DFT results

r2SCAN run on Cs6RbKCu4P4 (Cm) finished: mean electron effective mass = 0.38 electron masses
r2SCAN+SOC run on HfZr3Sb2P2 (P3m1), -1.5% biaxial strain in the (10-10) plane finished: density of states within about 0.2 eV of the Fermi level = 0.232 states/eV per atom
mBJ run on HfGeN2O (Cc), -1% biaxial strain in the (001) plane (remark: doubtful) finished: mean electron effective mass = 2.04 electron masses
PET-MAD-S 1.6 (machine-learned potential) run on Ge2 Se3 Sn4 Te3 (P2/m, #10) finished: formation energy = -0.23 eV per atom
r2SCAN+D3(BJ) run on C14H12N2O4 (P-1) finished: volume = 9.2 Å³ per atom [experiment: volume 9.58 Å³/atom (150 K, diffraction)]
WC run on Bi2 O6 Pd1 Sr1 (R3, #146) finished: computed band gap = 0.94 eV
LDA run on Ba1 Ca1 O6 Sn2 (P4/mmm, #123) finished: mean electron effective mass = 0.17 electron masses
PBEsol+DMFT run on Co4 Fe1 Sn5 (P4/mmm, #123) finished: largest lasting moment of a d shell in the paramagnet = 0.936 μB, largest instantaneous moment of a d shell = 1.884 μB, mass enhancement of the quasiparticles = 1.839
r2SCAN-L run on Cl (Pbca), at 6 GPa finished: mean electron effective mass = 1.07 electron masses
PBEsol run on AgAlHfSe4 (I-4) finished: formation energy = -0.72 eV per atom
HSE06 run on Ni7 Ti1 (P-6m2, #187), lattice parameters set to VNi7 values finished: largest spin moment on one atom = 0.995 μB
r2SCAN run on Hg1 S5 Sn4 (R-3m, #166) finished: volume = 23.8 Å³ per atom
HSE06 run on Al3 In1 S1 Te5 (Cm, #8), at 1.5 GPa (remark: doubtful) finished: mean electron effective mass = 0.26 electron masses
r2SCAN run on O2 Si1 (P6322, #182) finished: volume = 15.8 Å³ per atom [experiment: O2 Si1 (P3121): volume 12.56 Å³/atom (diffraction)]
optPBE-vdW run on Bi2 S2 Te1 (R3m, #160) finished: formation energy = -0.41 eV per atom
HSE06 run on Ga1 Mg1 Ni2 (P42/mmc, #131) (remark: doubtful: it includes the strain energy of another functional's geometry) finished: formation energy = -0.35 eV per atom
LDA run on Fe3 Pd5 (Cmmm, #65), ferromagnetic (100) planes stacked antiferromagnetically finished: density of states within about 0.4 eV of the Fermi level = 1.066 states/eV per atom, largest spin moment on one atom = 3.033 μB
PBEsol run on Mg4 Pd3 Pt3 Ta2 (P4/mmm, #123) finished: density of states within about 0.4 eV of the Fermi level = 0.438 states/eV per atom, shear modulus (Hill average) = 67.16 GPa, Young's modulus (Hill average) = 174.6 GPa, elastic constant C11 = 220.4 GPa, elastic constant C12 = 103.6 GPa, elastic constant C13 = 123.6 GPa
r2SCAN run on OsTlBr6 (R-3m), +1.5% uniaxial strain along [11-20] finished: net magnetic moment = 0.00 μB per atom
SevenNet-0+D3(BJ) (machine-learned potential) run on As1 Ca1 P1 Rb2 Sr1 (Pm, #6), uniaxial [100] strain of +3% finished: volume = 34.8 Å³ per atom
HISS run on Nb3VAu2 (Pm) finished: density of states within about 0.4 eV of the Fermi level = 0.480 states/eV per atom
PBEsol run on Bi1 Ni1 P1 Zr2 (P63/mmc, #194) finished: formation energy = -0.86 eV per atom
HISS run on Co2Ni2GeSi (P4mm) finished: density of states within about 0.2 eV of the Fermi level = 0.301 states/eV per atom, spin polarisation near the Fermi level = 25.78 %, largest spin moment on one atom = 1.955 μB
r2SCAN run on Be2 Cd3 S5 (Imm2, #44) finished: density = 4.198 g/cm³, mean distance to the nearest neighbour = 2.253 Å, lattice constant a = 3.784 Å, lattice constant b = 19.13 Å, lattice constant c = 5.634 Å, mean distance from the S site to its first shell of neighbours = 2.159 Å